Simulation summary

AgAsCO (P2_1/m) was studied in r2SCAN+D3(BJ), where its wavenumber of the lowest-lying optical phonon at the Brillouin zone centre (negative if imaginary) equals 24.30 cm^-1.
SnZrHfS6 (R3) (at 1 GPa) was studied in HSE06+D3(BJ), where its wavenumber of the lowest-lying optical phonon at the Brillouin zone centre (negative if imaginary) equals 53.24 cm^-1.
Within HSE06, Ga2AgNaTe4 (I-4) is found to have a heat of formation of -0.54 eV atom⁻¹.
HfCo2Au (P4/mmm) was studied in r²SCAN, where its magnetic moment per atom equals 0.23 μ_B/atom.
Within HSE06, AlInP2 (R3m) (+2% biaxial strain in the (11-20) plane) is found to have a computed band-gap energy of 1.83 eV. When Al0.5In0.5P (alloy, F-43m) is measured, the smallest direct gap is 2.69 eV (film, 5 K).
Within TASK, Ga2InScN4 (C2/m) (on the lattice of ScInAl2N4) is found to have a computed band-gap energy of 2.67 eV.
magnesium aluminate spinel (+2% uniaxial strain along [110], other dimensions held) was studied in HISS, where its computed smallest valence-to-conduction band gap at the same k-point equals 8.073 eV.
Within r²SCAN, CSi3 (R-3m) is found to have a crystal density of 2.710 g/cc, an average nearest-neighbor distance ⟨d_NN⟩ of 2.023 Å, a lattice parameter a of 3.409 Å, a length of lattice vector c of 35.17 Å and a mean distance between the carbon site and the 4 closest atoms of 2.012 Å.
Within PET-MAD-S 1.6 (machine-learned potential), Sr3Ba3As2PBr3 (Cm) is found to have an atomic volume of 35.5 Å3/atom.
RuSi (C2/m) was studied in r²SCAN, where its density of states within about 0.2 eV of the Fermi energy equals 0.871 states/eV per atom, its average v_F equals 3.194 10⁵ m/s, its Drude ħω_p (rms average over x, y and z) equals 4.787 eV and its direction-averaged ρλ equals 8.853 10⁻¹⁶ Ω m².
Within MACE-MPA-0 (machine-learned potential), MoCu2Ni (P4/mmm) (remark: doubtful: it relaxed to a cell whose proportions differ from the given one's by over 8%) is found to have a wavenumber of the lowest-lying optical phonon at the Brillouin zone centre (negative if imaginary) of 29.71 cm^-1.
Within PBE0, ZnCdSeTe (R3m) is found to have a computed band-gap energy of 2.26 eV.
Within PBEsol, AgAlSiSe4 (I-4) is found to have an atomic volume of 23.7 Å3/atom.
ZnIn2Se4 (P-42m) (-2% biaxial strain in the (001) plane) was studied in optB88-vdW+U, where its computed band-gap energy equals 0.86 eV. In the lab, unstrained ZnIn2Se4 (defect chalcopyrite, I-4) shows a band gap of 1.82 eV (298 K).
Within HSE03, ω-Fe (P6/mmm) is found to have a magnetic moment per atom of 3.04 μ_B/atom. When Fe (Im-3m) is measured, the saturation moment per atom is 2.218 μB (0 K).
MnPb2TeO6 (Fm-3m) was studied in vdW-DF2 (remark: not the ground state; doubtful), where its atomic volume equals 14.2 Å3/atom.
BiRb2Cs (Fm-3m) was studied in PET-OMat-S (machine-learned potential) (remark: without LO-TO splitting), where its highest phonon wavenumber at q = 0 (without LO–TO splitting) equals 67 cm^-1.
Zn3AgSc3Si2 (P-62m) was studied in r²SCAN, where its atomic volume equals 16.9 Å3/atom.
P2Te2O7 (C2/m) was studied in DD-r2SCANH+SOC, where its computed band-gap energy equals 3.49 eV.
Within LDA, Pt3PdFe4 (I4/mmm) (remark: doubtful: it includes the strain energy of another functional's geometry) is found to have a heat of formation of -0.07 eV atom⁻¹.
Within AK13, Pt2KSe3 (R-3m) is found to have a computed band-gap energy of 1.47 eV.
MgAg2GeSe2Te2 (C2) was studied in HISS, where its average electron effective mass equals 0.16 m₀.
Within r2SCANh, magnesium germanium nitride (MgGeN2) (R-3m) (-3% biaxial strain in the (10-10) plane) is found to have a computed smallest valence-to-conduction band gap at the same k-point of 4.578 eV. As measured, MgGeN2 (Pna21) has a band gap of 4.28 eV (film, optical transmittance).
VS2 (R-3m) (on the lattice of NbS2) was studied in r2SCAN+rVV10, where its density of states within about 0.2 eV of the Fermi energy equals 0.349 states/eV per atom, its average v_F equals 1.234 10⁵ m/s, its near-E_F spin polarization equals 96.66 % and its maximum atom-resolved spin moment equals 1.184 μB.